- rock-salt CaSe in Fm-3m, at 4 GPa: DFT-LDA single-crystal elastic constant C44 28.71 GPa, Poisson's ratio from the Hill-averaged bulk and shear moduli 0.256, longitudinal wave velocity of the polycrystalline aggregate 5.503 km s⁻¹, S-wave velocity of the polycrystalline material 3.151 km s⁻¹, Debye temperature (elastic) 366.7 K
- CdPb3F8 in Pm-3m: DFT (PBEsol) harmonic mean of the directional hole effective masses 2.321 m₀, Voigt–Reuss–Hill shear modulus 25.12 GPa, Young's modulus E in the Hill approximation 68.55 GPa, Γ-point frequency of the computational cell's topmost phonon branch 342.7 cm^-1, energy of mixing ΔE<sub>mix</sub> (reference states: PbF<sub>2</sub> and CdF<sub>2</sub>, both in space group Fm-3m) 10.13 meV per atom, Poisson's ratio from the Hill-averaged bulk and shear moduli 0.364
- α-Zr: PET-OMat-S (machine-learned potential) atomic volume 23 A^3/atom; vs observed: volume = 23.28 Å³/atom (diffraction)
- cubic SrF<sub>2</sub> in Fm-3m: GW (G0W0@PBE) calculated energy band gap 10.2 eV
- Bi1 S2 Tl1 in R-3m, under 4 GPa pressure: LDA (VWN) calculated energy band gap 0.0 eV; vs observed: Bi1 S2 Tl1 (R-3m) at ambient pressure: band gap = 0.4 eV
- T2-MgAl<sub>2</sub>C<sub>2</sub>, uniaxially strained by +1% along [11-20]: DFT (PBEsol) electron effective mass 0.36 m₀
- defect chalcopyrite CdGa<sub>2</sub>S<sub>4</sub> in I-4, under 6 GPa pressure: PET-OMAD-S (machine-learned potential) Voigt–Reuss–Hill shear modulus 25.24 GPa, Young's modulus E in the Hill approximation 67.22 GPa, single-crystal elastic constant C11 86.55 GPa, single-crystal elastic constant C12 48.06 GPa, single-crystal elastic constant C13 61.30 GPa, single-crystal elastic constant C33 86.56 GPa
- Co2 Ir1 Ta1 in P4/mmm: DFT (PBE) average DOS within approximately ±0.2 eV of the Fermi level 0.811 states/eV per atom, average v<sub>F</sub> 3.038 10⁵ m/s
- Ga1 N2 Y1 in P-4m2, (001) in-plane biaxial strain of -2%: PBE0@PBE calculated lowest direct bandgap 3.727 eV
- Ir1 Rh2 Ta1 in P4/mmm: DFT (PBEsol) (remark: without LO-TO splitting) highest optical phonon frequency at Γ 225 cm^-1
- TiMo2 in I4/mmm: r2SCAN meta-GGA single-crystal elastic constant C13 120.2 GPa, single-crystal elastic constant C33 337.0 GPa, single-crystal elastic constant C44 69.03 GPa, orientationally averaged unscreened plasma frequency 6.151 eV, unscreened plasma energy in the basal plane 6.857 eV, c-axis Drude plasma frequency 4.413 eV
- hexagonal La2O3 in P-3m1: DFT (PBEsol) K<sub>0</sub> 124 GPa; vs observed: bulk modulus = 113 GPa (powder, high-pressure equation of state)
- B1 Ga1 N1 P1 in P3m1, (0001) in-plane biaxial strain of +1.5%: DFT (PBEsol) single-crystal elastic constant C13 43.50 GPa, single-crystal elastic constant C33 418.4 GPa, single-crystal elastic constant C44 83.69 GPa, elastic strain energy 6.438 meV per atom, average in-plane stress (tensile positive) 5.932 GPa, Poisson's ratio from the Hill-averaged bulk and shear moduli 0.195
- Ag1 Al1 Cu1 Nb1 in P4mm: DFT (PBEsol) atomic volume 15 A^3/atom
- Ag1 N1 Sc3 in Pm-3m: r2SCAN meta-GGA atomic volume 17 A^3/atom
- zinc-blende CdSe in F-43m: bond-order (force field) atomic volume 28 A^3/atom; vs observed: CdSe (P63mc): volume = 28.05 Å³/atom (diffraction)